{"compound": "RbPbI2Br", "space_group": "P4/mmm, No. 123", "method": "B3LYP", "calculated energy band gap [eV]": 2.4}
{"compound": "KMgSb", "space_group": "P4/nmm, No. 129", "system": "under biaxial strain of -4.5% in the (110) plane", "method": "r²SCAN+D4", "remark": "doubtful", "harmonic average of the effective mass of holes over crystal directions [m0]": 0.580}
{"compound": "PdNi3Ge2Si2", "space_group": "Pm, No. 6", "system": "under biaxial strain of +1% in the (001) plane", "method": "PET-MAD-S 1.6 (machine-learned potential)", "strain energy [meV per atom]": -6.643, "half-trace of the in-plane stress tensor (compression negative) [GPa]": 2.029}
{"compound": "antifluorite sodium selenide", "space_group": "Fm-3m, No. 225", "system": "(110) in-plane biaxial strain of +2%, no out-of-plane cell relaxation", "method": "PBEsol", "remark": "doubtful", "harmonic average of the effective mass of holes over crystal directions [m0]": 0.776}
{"compound": "Ti2PtNiSi2", "space_group": "P21/m", "method": "PBEsol", "ΔEf [eV/atom]": -1.0}
{"compound": "TiNbCrN3", "space_group": "P3m1, No. 156", "system": "cell parameters taken from TiNbMoN3", "method": "PBEsol", "magnetization M [μ_B/atom]": 0.4}
{"compound": "GaP (gallium phosphide)", "method": "PET-OMAD-S+D3(BJ) (machine-learned potential)", "modulus of rigidity (Hill average) [GPa]": 45.59, "aggregate Young's modulus Y (VRH) [GPa]": 115.8, "C11 [GPa]": 124.4, "C12 [GPa]": 64.04, "C44 [GPa]": 60.09, "Poisson's ratio (Voigt–Reuss–Hill average)": 0.271, "measured": "shear modulus = 56.5 GPa, Young's modulus = 140 GPa, C11 = 141.2 GPa (single crystal, 300 K), C12 = 62.03 GPa, C44 = 70.33 GPa (single crystal, 300 K), Poisson's ratio = 0.31 (single crystal)"}
{"compound": "HfTi2N3", "space_group": "P-3m1, No. 164", "method": "PET-MAD-S 1.6 (machine-learned potential)", "modulus of rigidity (Hill average) [GPa]": 148.7, "aggregate Young's modulus Y (VRH) [GPa]": 368.7, "C11 [GPa]": 416.6, "C12 [GPa]": 121.7, "C13 [GPa]": 161.3, "C33 [GPa]": 400.1}
{"compound": "Ge2CO2", "system": "sheet", "method": "PBE0@PBE", "calculated energy band gap [eV]": 3.9}
{"compound": "MoTe2 (molybdenum ditelluride)", "system": "freestanding sheet", "method": "CHGNet 0.3.0 (machine-learned potential)", "average in-plane Young's modulus Y2D [N/m]": 48.81}
{"compound": "PbCdI4", "space_group": "P3m1, No. 156", "method": "PBEsol+D3", "volume [A^3/atom]": 37}
{"compound": "Ag5InSnSb", "space_group": "Pmm2, No. 25", "system": "under biaxial strain of +1.5% in the (001) plane", "method": "LDA", "D(E) averaged from about 0.2 eV below to about 0.2 eV above EF [states/eV per atom]": 0.288, "strain energy [meV per atom]": 1.581, "half-trace of the in-plane stress tensor (compression negative) [GPa]": 1.177}
{"compound": "W2MoO9", "space_group": "P-3m1", "method": "MACE-MPA-0 (machine-learned potential)", "C44 [GPa]": 179.0}
{"compound": "4H-SiC", "space_group": "P63mc", "system": "+2% uniaxial strain along [0001]", "method": "PBE", "volume [A^3/atom]": 11, "measured": "unstrained SiC (51-layer polytype, R3m): volume = 10.34 Å³/atom (diffraction)"}
{"compound": "Pb2CGe", "space_group": "P3m1, No. 156", "method": "optB86b-vdW", "D(E) averaged from about 0.4 eV below to about 0.4 eV above EF [states/eV per atom]": 0.396}
{"compound": "In4NP2As", "space_group": "Amm2, No. 38", "system": "at a pressure of 8 GPa", "method": "PBEsol", "D(E) averaged from about 0.2 eV below to about 0.2 eV above EF [states/eV per atom]": 0.112}
{"compound": "Zr3TiS8", "space_group": "Pmm2", "method": "PBEsol", "calculated energy band gap [eV]": 0.4}
{"compound": "Mg2CdFeO4", "space_group": "P4/mmm, No. 123", "system": "at a pressure of 10 GPa", "method": "HSE06", "maximum atom-resolved spin moment [Bohr magnetons]": 3.392}
{"compound": "MnBi2Te4", "space_group": "R-3m", "method": "LAK", "magnetization M [μ_B/atom]": 0.7}
{"compound": "Sr4MoFe3O12", "space_group": "P4/mmm, No. 123", "system": "+3% [100] uniaxial strain, lateral dimensions fixed", "method": "PBEsol", "magnetization M [μ_B/atom]": 0.5}
{"compound": "GeSiN2O", "space_group": "Cc", "system": "+3% biaxial strain in the (010) plane", "method": "PBEsol", "CBM effective mass [m0]": 0.41}
{"compound": "SnCdO2", "space_group": "P4mm, No. 99", "method": "PBE+D3(BJ)", "ΔEf [eV/atom]": -1.0}
{"compound": "BaPb3", "space_group": "R-3m, No. 166", "system": "-2% [0001] uniaxial strain", "method": "LDA", "average transverse strain [%]": 0.579}
{"compound": "ordered Ge0.5Si0.5O2", "space_group": "P63, No. 173", "system": "under biaxial strain of -3% in the (0001) plane", "method": "HSE06@PBE", "calculated lowest direct band-gap energy E_dir [eV]": 6.271}